Simulation summary

With HSE06, we obtain for tetragonal KBrO4 (I4_1/a, no. 88) an ion-clamped dielectric constant of 2.24, a lowest zone-center optical phonon frequency of 69 cm-1 and a highest zone-centre vibrational frequency including the LO shift of 964 cm-1.
With r2SCAN, we obtain for YRh3P (I4mm) a theoretical bandgap energy of 0.00 eV.
When ZrCuKS3 (Cmcm) is measured, the optical gap is 1.4 eV (at an unstated temperature, by diffuse reflectance, on a powder). Calculations on orthorhombic ZrCuKS3 (Cmcm, no. 63) with HSE06 yield a theoretical lowest direct bandgap of 1.51 eV.
Calculations on orthorhombic Al2Sc5O2 (Imma, no. 74) with r2SCAN yield a phonon-limited resistivity at room temperature along the most conductive direction (r2SCAN, with any spin-orbit correction) of 74.27 μΩ cm.